Computed values

B2 nickel monoaluminide in Pm$\bar{3}$m, No. 221 / r²SCAN / lattice parameter a 2.860 angstrom; vs measured: a = 2.887 Å (298 K)
tetragonal Pb$_2$CsBr$_5$ / PBE0 / computed band gap 4.61 eV; vs measured: optical gap = 3.4 eV (tetragonal layered, single crystal, UV-vis absorption)
InTlP$_2$Se$_6$ in P$\bar{1}$, No. 2 / rVV10 / lattice parameter a 6.587 angstrom / length of lattice vector b 7.621 angstrom / c 12.345 angstrom / unit-cell parameter α 99.61 degrees / lattice parameter β 94.26 degrees / lattice angle γ 114.60 degrees
K$_4$GeP$_4$S$_{12}$ in C2/c, No. 15 / SCAN / volume 26.3 A^3/atom; vs measured: volume = 25.91 Å³/atom (293 K, diffraction)